Task: estimate the PBEsol result for MgZn3S3Se [Cm].
Answer: lattice parameter a 14.37 Å, b 3.890 Å, cell parameter along the c axis 6.726 Å, theoretical density 3.942 g/cc, average nearest-neighbor distance ⟨dNN⟩ 2.351 Å and cell angle beta (conventional cell) 117.5 degrees

Q: What does PET-OMat-S (machine-learned potential) give for tetragonal Ti5CoZn4 [P4/mmm]?
A: The ΔEf is -0.23 eV/atom.

Q: What does r2SCAN+D3(BJ) give for α-tetrathiafulvalene (C6H4S4) [P21/c] (remark: doubtful)?
A: The me* is 1.30 m0.

Task: estimate the MACE-MPA-0 (machine-learned potential) result for tetragonal Y3RhZn2 [P4/mmm].
Answer: ΔEf -0.54 eV/atom

Q: What does HSE06 give for MgHgPb2P4 [I-4]?
A: The ΔEf is 0.01 eV/atom.

Task: estimate the LDA result for cubic lead tetrafluoride (PbF4) [I-43m] (at p = 2 GPa) (remark: doubtful).
Answer: V/N 12.1 Å^3/atom
In experiments on PbF4 (I4/mmm) at ambient pressure, the volume is 14.48 Å³/atom (diffraction).

Task: estimate the r2SCAN result for monoclinic Ge2ZrSnO6 [Pm].
Answer: me* 1.29 m0

Task: estimate the PET-OMAD-S (machine-learned potential) result for tetragonal AlSi4Mo5 [P4/mmm].
Answer: V/N 14.0 Å^3/atom

Task: estimate the PBEsol result for rhombohedral PuB2C [R-3m] (+1.5% isotropic strain within the (10-10) plane).
Answer: density of states N(E) averaged over approximately EF ± 0.4 eV 1.337 states/eV per atom, spin polarization around the Fermi energy 81.03 %, max. atomic spin moment ms 4.322 μB, strain energy per atom 5.702 meV/atom and direction-averaged in-plane stress σip (positive for tension) 5.421 GPa

Task: estimate the r2SCAN result for tetragonal In3Al2B2N7 [I4mm] (at p = 9 GPa).
Answer: density of states N(E) averaged over approximately EF ± 0.4 eV 0.086 states/eV per atom

Q: What does r2SCAN give for trigonal Na3CrBr6 [P-31c]?
A: The theoretical band gap is 2.43 eV.

Task: estimate the PBEsol result for tetragonal YFe2Sn2 [I4/mmm].
Answer: total magnetic moment per atom 0.98 μ_B/atom

Q: What does rVV10 give for monoclinic C4H4I2ZnN2 [C2/c]?
A: The K0 is 18 GPa.

Task: estimate the TPSS result for Bi8Te3 [R-3m].
Answer: ΔEf -0.12 eV/atom

Q: What does PBEsol give for cubic MnNi2Li [Fm-3m] (remark: without LO-TO splitting)?
A: The highest phonon wavenumber at q = 0 (without LO–TO splitting) is 487 cm-1.

Q: What does SevenNet-0 (machine-learned potential) give for hexagonal tantalum diboride (TaB2) [P6/mmm] (in the CrB2 lattice)?
A: The Voigt–Reuss–Hill shear modulus is 156.8 GPa, the Hill-averaged Young's modulus is 426.9 GPa, the elastic tensor component C11 is 715.5 GPa, the elastic tensor component C12 is 406.4 GPa, the elastic tensor component C13 is 403.1 GPa and the elastic tensor component C33 is 754.7 GPa.